Co4NiCu3 (#166), neutral cobalt vacancy defect (VCo) (next to 6 Co, 4 Cu and 2 Ni), cell size N_atoms = 32 by r2SCAN meta-GGA -> density of states within about 0.4 eV of the Fermi level 0.811 states/eV per atom, spin polarisation near the Fermi level -67.24 %, net spin moment of the cell 29.79 μB, largest spin moment on one atom 2.007 μB
Fe2Al (#141), (001) surface, 5.6 Å thick by r2SCAN meta-GGA -> net moment 1.66 μB per atom
vacancy-ordered double perovskite Rb2PdBr6 (Fm-3m), (110) surface, 3.6 Å film by r²SCAN+D3(BJ)-ATM -> computed band gap 1.28 eV
Ca2FeWO6 (#146), molybdenum incorporated on the tungsten sublattice (MoW), substituted fraction x = 1/4 by r2SCAN meta-GGA (remark: doubtful) -> lattice constant a 5.503 Å, lattice constant c 13.30 Å, mean distance from the doped site to its 6 nearest neighbours 1.982 Å, change in volume per atom -0.423 %
BaMnPtO6 (P312), (11-20) surface, 5.1 Å film by HISS (remark: doubtful: the cells may be in different spin or electronic states, so their differences needn't come from the stated change) -> computed band gap 2.72 eV
CuSiAsS (#160), (11-20) surface, 3.8 Å thick by DFT-LDA (remark: doubtful: it includes the strain energy of another functional's geometry) -> surface energy 0.65 J/m²
SrAg2SbAs (#129), (100) surface, 4.6 Å thick by HISS (remark: doubtful) -> density of states within about 0.2 eV of the Fermi level 0.363 states/eV per atom
AgCu4Zn5 (P4/mmm), (110) surface, 4.0 Å film by DFT (PBEsol) -> work function 4.48 eV
Hf2Zr3Se10 (P-1), S substituting for Se (site 3 of 5), 1 in 20 by DFT-LDA (remark: doubtful: it includes the strain energy of another functional's geometry) -> substitution energy -0.63 eV
argutite (germanium oxide), tellurium incorporated on the germanium sublattice (TeGe), with 6.25% tellurium by r2SCAN meta-GGA -> computed widest gap near the Fermi level 1.231 eV, computed gap between filled and empty levels 1.231 eV [expt.: undoped GeO2 (rutile, P42/mnm): band gap = 4.68 eV (10 K, optical absorption)]
Ta2MnRu (#123), (110) surface, 8.7 Å thick by optPBE-vdW -> net moment 0.00 μB per atom
Sc2Co2Si (#71), (100) surface, 5.6 Å thick by HISS (remark: doubtful: it includes the strain energy of another functional's geometry) -> surface energy 1.87 J/m²
NaTl2CrCl6 (P-3m1), (10-10) surface, 6.0 Å film by CHGNet 0.3.0 (machine-learned potential) -> surface energy 0.04 J/m²
Ca2ZnGa3Al4 (#115), neutral aluminum-on-gallium antisite defect (AlGa) (4-fold site), 30-atom simulation cell, with respect to the elemental phases by DFT (PBEsol) -> defect formation energy 0.25 eV
LaSi (lanthanum monosilicide) (#63) by MACE-MPA-0 (machine-learned potential) -> bulk modulus 61 GPa
SrPd2Si2 (#139), (100) surface, 10.7 Å thick by r2SCAN meta-GGA -> work function 3.76 eV